First-principles data

| Formula | Space group | System | Theory | Theoretical band gap Eg [eV] | experiment |
|---|---|---|---|---|---|
| SrLi2InGe | I4mm, No. 107 | - | PBEsol | 0.00 | - |
| C7BrF4N | Pna21 | at 1 GPa | r²SCAN+D3(BJ)+SOC | 3.36 | - |
| Hf3Zr3CoBi2 | P-62m, No. 189 | - | r2SCAN | 0.00 | - |
| BaSrRhH5 | Imm2, No. 44 | -1.2% uniaxial strain along [100] | r2SCAN | 0.68 | - |
| SrRu2Ga2 | I4/mmm, No. 139 | - | PBEsol | 0.00 | - |
| Sc2Co3Al | P63/mmc, No. 194 | - | r2SCAN | 0.00 | - |
| PdIn2Br4Cl2 | I4/mmm, No. 139 | -0.5% uniaxial strain along [001] | HSE06 | 0.86 | - |
| MgCd3O4 | Pmmm | +3% biaxial strain in the (001) plane, other dimensions held | TPSS | 0.00 | - |
| Ti2W3Ni | C2, No. 5 | at 4 GPa | HSE06 | 0.00 | - |
| Ag2ZnGeSe3Te | Cm, No. 8 | - | sX-LDA | 0.35 | - |
| MgTiIrGa | F-43m, No. 216 | - | PBEsol+DMFT | 0.99 | - |
| GeS3 | P21/m, No. 11 | at 1.5 GPa | LDA | 0.00 | GeS3 (amorphous) at ambient pressure: optical gap 2.73 eV |
| In2AsSb | Pmc21, No. 26 | - | PBEsol | 0.00 | InAs0.50Sb0.50 (alloy, zinc blende, F-43m): band gap 0.11 eV (film, 5 K, magneto-infrared transmission) |
| MgLu2O4 | Cmce, No. 64 | - | HSE06 | 5.39 | - |
| Ga7AlSe5S3 | P3m1, No. 156 | +0.75% biaxial strain in the (0001) plane | rev-vdW-DF2 | 0.82 | - |
| Ti4PtNiAl6 | Imm2, No. 44 | -0.5% biaxial strain in the (001) plane | HSE06 | 0.00 | - |